formula, space group, system, method, remark, result, expt.
EuMgGe, "Pnma, No. 62", -, PBE+U, -, magnetic moment 0.00 μB per atom, -
SnV4Ge5, Imm2, on the lattice of SnSi4Ge5, vdW-DF-cx, doubtful, magnetic moment 0.06 μB per atom, -
WO3, "P4/nmm, No. 129", -1.5% biaxial strain in the (001) plane, PET-OMat-S (machine-learned potential), -, volume 14.1 Å³ per atom, unstrained WO3 (P4/nmm): volume 13.83 Å³/atom (diffraction)
InGaAl2N4, "P3m1, No. 156", -, GLLB-SC, -, computed band gap 2.27 eV, -
Ni, -, -, SCAN, -, magnetic moment 0.74 μB per atom, saturation moment per atom 0.616 μB (extrapolated to 0 K)
cubic perovskite PbSnO3, -, at 7.5 GPa, AM05+SOC, -, computed smallest direct gap 2.874 eV, "PbSnO3 (Fd-3m) at ambient pressure: band gap 2.8 eV (powder, UV-vis diffuse reflectance)"
CaTiCd4Sb4, P2/m, -, r²SCAN, -, spin polarisation near the Fermi level 61.44 %; largest spin moment on one atom 1.502 μB, -
YSc2GaN4, "I-4m2, No. 119", -, PET-OMat-S (machine-learned potential), without LO-TO splitting, highest zone-center phonon 577 cm⁻¹, -